Formula & Space group & Case & Functional & Remark & Result & lab value \\
\hline
rhombohedral C2 N3 Nb3 Zr2 & R3m & - & DFT (LDA) & doubtful: it includes the strain energy of another functional's geometry & E$_f$ -1.53 eV/atom & - \\
trigonal ordered In$_{0.625}$Ga$_{0.375}$Se & P3m1 & - & PET-OMAD-S+D3(BJ) (machine-learned potential) & - & G$_{VRH}$ 18.95 GPa; VRH Young's modulus 48.53 GPa; elastic constant C$_{11}$ 77.43 GPa; elastic constant C$_{12}$ 29.69 GPa; elastic constant C$_{13}$ 17.68 GPa; elastic constant C$_{33}$ 55.21 GPa & - \\
AuMnC2O6 & R-3 & - & DFT-r2SCAN & - & density of states within about 0.2 eV of the Fermi energy 0.346 states/eV per atom; spin polarization around the Fermi energy 100 %; maximum local spin moment 4.003 μB & - \\
CoNi2Cu3Sn2 & Pm & - & DFT (LDA) & - & V/N 12.6 Å3/atom & - \\
tetragonal Al1 N2 Y1 & P$\bar{4}$m2 & Pm order with 67% unlike pairs & DFT-PBE & - & density ρ 4.205 g/cm^3; mean nearest-neighbour distance 2.042 Å & - \\
tetragonal ordered Ge$_{0.9}$Si$_{0.1}$ & I$\bar{4}$m2 & +2.4% biaxial strain in the (001) plane & GFN1-xTB (tight binding) & - & V/N 24.7 Å3/atom & - \\
tetragonal ZrO$_2$ & - & +3% uniaxial strain along [110] & MACE-MPA-0 (machine-learned potential) & - & V/N 12.0 Å3/atom & unstrained ZrO2 (P42/nmc): volume = 11.13 Å³/atom (diffraction) \\
TaMoS4 & - & sheet, +1% uniaxial strain in its plane, at right angles to a shortest lattice vector & DFT-PBE & - & calculated electronic band gap 0.00 eV & - \\
MnP-type NiSi & Pnma & - & DFT-r2SCAN & - & density of states within about 0.2 eV of the Fermi energy 0.273 states/eV per atom & - \\
TaNbN2 & P-6m2 & - & DFT-r2SCAN & - & density of states within about 0.2 eV of the Fermi energy 0.171 states/eV per atom; average v$_F$ 4.347 10⁵ m/s & - \\
cristobalite-type GeO$_2$ & P4$_1$2$_1$2 & -1.6% biaxial strain in the (110) plane & PBE+D3(BJ) & - & V/N 14.0 Å3/atom & unstrained GeO2 (P42/mnm): volume = 9.26 Å³/atom (diffraction) \\
TiWNb2Co8 & P3m1 & - & SevenNet-0 (machine-learned potential) & without LO-TO splitting & highest-frequency Γ mode without LO–TO splitting 341 cm⁻¹ & - \\
As1 Ga1 & - & at 4 GPa & DFT-PBE & - & cell length a 5.641 Å; density ρ 5.352 g/cm^3; mean nearest-neighbour distance 2.443 Å & As1 Ga1 (F-43m): a = 5.653 Å (single crystal, n-type, net donors 1e16 cm-3); As1 Ga1 (zincblende, F-43m) at ambient pressure: density = 5.36 g/cm³ \\
Cd2ZnS3 & Imm2 & at 1.5 GPa & PET-OMat-S (machine-learned potential) & - & V/N 23.4 Å3/atom & - \\
trigonal S1 Se7 Sn1 W3 & P3m1 & - & PBE+D3(BJ) & - & density ρ 8.434 g/cm^3; mean nearest-neighbour distance 2.586 Å; cell length a 3.304 Å; c 26.13 Å; mean Sn-site bond distance (CN = 6) 2.795 Å & - \\
orthorhombic Ge1 O2 S2 Sn1 & Cmmm & - & DFT (LDA) & doubtful & density of states within about 0.2 eV of the Fermi energy 0.211 states/eV per atom & - \\
rhombohedral C3 Ge2 Pb5 & R3m & at 2.5 GPa & DFT-PBEsol & - & cell length a 3.634 Å; c 57.10 Å; density ρ 9.289 g/cm^3; mean nearest-neighbour distance 2.436 Å; average first-shell bond length around the Pb site 2.430 Å & - \\
trigonal Al3 As1 B2 N6 & P3m1 & - & rev-vdW-DF2 & - & calculated electronic band gap 0.00 eV & - \\
monoclinic ordered Hf$_{1.5}$Zr$_{0.5}$N & Cc & - & DFT (LDA) & - & density of states within about 0.4 eV of the Fermi energy 0.452 states/eV per atom & - \\
hexagonal B1 Co4 Lu1 & P6/mmm & - & MACE-MPA-0 (machine-learned potential) & - & E$_f$ -0.33 eV/atom & - \\
L10 AuAg & P4/mmm & -3% uniaxial strain along [100] & PBE+D3(BJ) & - & density of states within about 0.2 eV of the Fermi energy 0.256 states/eV per atom; average v$_F$ 12.97 10⁵ m/s; uniaxial stress (tension positive) -5.675 GPa & - \\
GdLaBr6 & - & sheet, on the lattice of GdYBr6 & DFT-PBE & - & total magnetic moment per atom 0.88 Bohr magnetons per atom & - \\
PbHfO2F2 & R3m & - & SevenNet-l3i5 (machine-learned potential) & - & minimum optical phonon frequency ω$_{min}$ at the Γ point (imaginary modes negative) 66.97 cm⁻¹ & - \\
orthorhombic O4 Ta1 Tl1 & Cmc2$_1$ & +0.8% biaxial strain in the (001) plane & DFT-PBE & - & distance from Tl to its farthest first-shell neighbor 2.489 Å; (001) out-of-plane strain -0.437 % & - \\
tetragonal S5 Sb1 Ta1 & I4mm & - & DFT-PBEsol & - & V/N 33.0 Å3/atom & - \\
monoclinic K1 La1 S4 Si1 & P2$_1$/m & -1% uniaxial strain along [100] & HSE06@PBE & - & calculated smallest direct gap 3.875 eV & - \\
In2Al2PSb3 & Pmm2 & - & MACE-MPA-0+D3(BJ) (machine-learned potential) & without LO-TO splitting & highest-frequency Γ mode without LO–TO splitting 396 cm⁻¹ & - \\
Cs2NaAlCl6 & Fm-3m & - & DFT-PBEsol & doubtful & hole conductivity effective mass (directional harmonic mean) 1.613 m_0 & - \\
orthorhombic Hf1 Si1 Ta1 & Pnma & - & DFT-PBE & - & V/N 17.8 Å3/atom & - \\
hexagonal ordered Ge$_{0.5}$Si$_{0.5}$O$_2$ & P6$_3$mc & - & r2SCAN+rVV10 & doubtful & hole conductivity effective mass (directional harmonic mean) 1.841 m_0 & - \\
trigonal Ba1 Mg2 P2 & P$\bar{3}$m1 & +1.5% biaxial strain in the (0001) plane & DFT-r2SCAN & - & CBM effective mass 0.40 m_0 & - \\
monoclinic Nb1 O8 Ti3 & P2/m & - & WC & doubtful & density of states within about 0.4 eV of the Fermi energy 0.319 states/eV per atom & - \\